{"compound": "MgBeZn4S6", "space_group": "P3m1", "method": "HSE06 hybrid DFT", "calculated smallest direct gap [eV]": 3.704}
{"compound": "Na2Pb2S3", "space_group": "C2/m", "method": "HSE12", "calculated smallest direct gap [eV]": 2.301}
{"compound": "CsTaF6", "space_group": "Fm-3m", "method": "HSE06 hybrid DFT", "calculated smallest direct gap [eV]": 8.719, "shear modulus (Hill average) [GPa]": 3.66, "Young's modulus (Hill average) [GPa]": 9.88, "elastic constant C11 [GPa]": 28.25, "elastic constant C12 [GPa]": 2.39, "elastic constant C44 [GPa]": 0.98}
{"compound": "CuCd2GaTe4", "space_group": "I-4", "method": "DFT-LDA", "calculated smallest direct gap [eV]": 0.359}
{"compound": "Pb3CdS2Se2", "space_group": "R3m", "system": "ε_[11-20] = -1.5%, uniaxial", "method": "HSE06 hybrid DFT", "calculated smallest direct gap [eV]": 1.017, "energy relative to the unstrained cell [meV/atom]": 0.988, "uniaxial stress, positive in tension [GPa]": -0.820}
{"compound": "NaCaP", "space_group": "P-62m", "method": "LDA+SOC", "calculated smallest direct gap [eV]": 1.212}
{"compound": "La2SnSe4", "space_group": "C2/m", "system": "on the lattice of Y2SnSe4", "method": "HSE06 hybrid DFT", "calculated smallest direct gap [eV]": 1.718}
{"compound": "Rb4GaBr5", "space_group": "I4", "system": "in the unit cell of K4GaBr5", "method": "HSE06 hybrid DFT", "calculated smallest direct gap [eV]": 4.246}
{"compound": "AlBN2", "space_group": "Pm", "system": "+3.6% (100) biaxial strain", "method": "DD-PBE0", "calculated smallest direct gap [eV]": 4.915}
{"compound": "half-Heusler TiIrSb", "system": "ε_[110] = -2.4%, uniaxial", "measured": "unstrained TiIrSb (F-43m): smallest direct gap = 2.4 eV (powder, diffuse reflectance)", "method": "v2-sregTM", "calculated smallest direct gap [eV]": 1.685}
{"compound": "BaAu2P4", "space_group": "Fddd", "system": "+2% (010) biaxial strain", "method": "HSE06 hybrid DFT", "calculated smallest direct gap [eV]": 1.104, "energy relative to the unstrained cell [meV/atom]": 2.760, "mean in-plane stress, positive in tension [GPa]": 0.933}
{"compound": "NaAgCdGeSe4", "space_group": "I-4", "system": "ε_[100] = +1%, uniaxial", "method": "DD-RSH-CAM", "calculated smallest direct gap [eV]": 2.326}